[PBE+D3(BJ)] Pt3NbSe8 (P2/m): ⟨d⟩ from the Nb site to its 6 NNs = 2.600 angstrom
[LAK] rock-salt hafnium nitride (Fm-3m): average volume per atom = 12 Å^3/atom [experimental value: volume 11.53 Å³/atom (diffraction)]
[RPBE] Hf3NbO8 (P-4m2), +1.6% biaxial strain in the (110) plane (remark: doubtful: the average over energy may be far from the value at the Fermi level itself, and can even change the other way): D(E) averaged from about 0.4 eV below to about 0.4 eV above E_F = 0.259 states/eV per atom
[PBE] YAl3N4 (R-3m), on the lattice of YSc3N4: mean distance to the closest neighbouring atom = 2.283 angstrom, ⟨d⟩ from the Al site to its 6 NNs = 2.266 angstrom
[rev-vdW-DF2] Al8Cu4Sc (I4/mmm): D(E) averaged from about 0.4 eV below to about 0.4 eV above E_F = 0.293 states/eV per atom
[PBEsol] Sn5Si3 (P-43m): G_Hill = 31.48 GPa, polycrystalline Young's modulus (Hill) = 79.26 GPa, single-crystal elastic constant C11 = 85.51 GPa, single-crystal elastic constant C12 = 39.40 GPa, single-crystal elastic constant C44 = 38.78 GPa, Poisson's ratio (Voigt–Reuss–Hill average) = 0.259
[LDA] Si5C7 (Amm2), under 1 GPa (remark: doubtful): D(E) averaged from about 0.4 eV below to about 0.4 eV above E_F = 0.178 states/eV per atom
[LAK] Cu2CaSi2 (I4/mmm), under 8 GPa: D(E) averaged from about 0.2 eV below to about 0.2 eV above E_F = 0.279 states/eV per atom
[LDA] 3C-gallium phosphide, +1% (110) biaxial strain (remark: doubtful): electron effective mass m* = 0.19 m_0 [experimental value: unstrained GaP (zincblende, F-43m): electron mass 0.35 m_e]
[MACE-MPA-0 (machine-learned potential)] Ta2LiKO6 (R3): wavenumber of the lowest-lying optical phonon at the Brillouin zone centre (negative if imaginary) = 48.60 cm⁻¹
[B3LYP] Al3In2P4As (R3m), keeping the Ga2Al3P4As lattice: computed E_g (direct) = 3.357 eV
[LDA] KTe2Se6 (R-3m): average volume per atom = 32 Å^3/atom